DFT results

Experimentally, Sn2S3 (Pnma) has a = 8.864, b = 3.747, c = 14.02 Å (diffraction, on the paper's own axes). We ran optB88-vdW on ottemannite Sn2S3 (space group Pnma) and found that its cell length a is 9.000 Å, its length of lattice vector b is 3.821 Å and its unit-cell parameter c is 14.091 Å.
We ran HSE06 hybrid DFT on YbPO4 (space group I41/amd) (remark: in its own antiferromagnetic order) and found that its net magnetization is 0.00 Bohr magnetons per atom.
When LuNi (space group Pnma) is calculated with DFT (PBEsol), the cell volume per atom is 18.0 Å³/atom.
In experiments on BiI3 (R-3), the smallest direct gap is 1.96 eV (single crystal, spectroscopic ellipsometry). When rhombohedral BiI$_{3}$ (structure relaxed with r2SCAN+rVV10) is calculated with an optimally tuned hybrid with spin-orbit coupling, the computed minimum vertical gap between the valence and conduction bands is 2.34 eV.